Simulation summary

r2SCAN+rVV10 gives YAuSe2 (C2/m) a formation energy from the elements of -1.3 eV per atom.

PBEsol predicts that LuFe4Si2 (P42/mnm) (remark: the magnetic order is undecided) has a magnetic moment per atom of 0.5 μ_B/atom.

r2SCAN gives LiPdPb (P63/mmc) a mean atomic volume of 19 Å^3/atom.

r2SCAN predicts that PbFCl-type LaSeF (P4/nmm) has an α_V K_T (r2SCAN, 300 K) of 3.70 MPa/K.

r2SCAN+U+rVV10 predicts that trigonal Cs2LiVCl6 (P-3m1, No. 164) has a magnetic moment per atom of 0.0 μ_B/atom.

r2SCAN+U predicts that tetragonal NiCrReO6 (P-421m, No. 113) has a magnetic moment per atom of 0.0 μ_B/atom.

r2SCAN+U gives monoclinic AlCrO3 (C2/m, No. 12) a mean atomic volume of 10 Å^3/atom.

HSE06 gives orthorhombic K2Ba(O2)2 (Ibam, No. 72) a calculated electronic band gap of 4.7 eV.

r2SCAN+rVV10 gives rhombohedral NbSeBr (R3m, No. 160) a formation energy from the elements of -1.1 eV per atom.

r2SCAN gives KCrSi3O8 (Cm) a mean atomic volume of 9 Å^3/atom.

r2SCAN predicts that cubic trimanganese silicide (Pm-3n, No. 223) (spin-restricted) has a mean atomic volume of 11 Å^3/atom. In experiments on Mn3Si (Fm-3m), the volume is 11.71 Å³/atom (diffraction).

r2SCAN gives HfTa4C5 (P63/mmc) a formation energy from the elements of -0.8 eV per atom.

r2SCAN+rVV10 gives Li4Ti4NbVF30 (I41/a) a mass per unit volume of 3.07 g/cm3, an energy relative to competing phases of 35 meV atom⁻¹ and a cohesive energy of the solid of 5.03 eV per atom.

r2SCAN predicts that orthorhombic RbNaZrF6 (Immm, No. 71) has a formation energy from the elements of -3.6 eV per atom.

r2SCAN gives orthorhombic BaMnRuH6 (Fdd2, No. 43) a mass per unit volume of 4.61 g/cm3, an energy relative to competing phases of 20 meV atom⁻¹ and a cohesive energy of the solid of 3.19 eV per atom.

r2SCAN gives pyrochlore lutetium stannate a mass per unit volume of 8.50 g/cm3, an energy relative to competing phases of -18 meV atom⁻¹ and a cohesive energy of the solid of 5.98 eV per atom.

r2SCAN+U predicts that rhombohedral NiMnCr2O6 (R3, No. 146) has a calculated electronic band gap of 1.2 eV.

PBE gives tetragonal PuZr2Si2Te2 (I4/mmm, No. 139) a magnetic moment per atom of 0.9 μ_B/atom.

r2SCAN+rVV10 gives NaH2P3O6F6 (C2/c) a calculated minimum direct band gap of 6.52 eV.

derived from G0W0@HSE06 gives trigonal K2PdC2 (P-3m1, No. 164) (start: HSE06) a ΔE_g (G₀W₀ − HSE06) of 0.60 eV.

HSE06 gives monoclinic Al(CO3)(OH) (Cc, No. 9) a mean atomic volume of 11 Å^3/atom.

r2SCAN predicts that orthorhombic Li2Ba5CaN2 (Amm2, No. 38) has a mass per unit volume of 3.30 g/cm3, an energy relative to competing phases of 34 meV atom⁻¹, a cohesive energy of the solid of 2.89 eV per atom and a density of states at the Fermi energy of 0.65 per eV per atom.

r2SCAN predicts that orthorhombic SrGeOSe2 (P212121, No. 19) has a mean atomic volume of 25 Å^3/atom.

r2SCAN+rVV10 gives rhombohedral BiInTe2 (R-3m, No. 166) a formation energy from the elements of -0.3 eV per atom.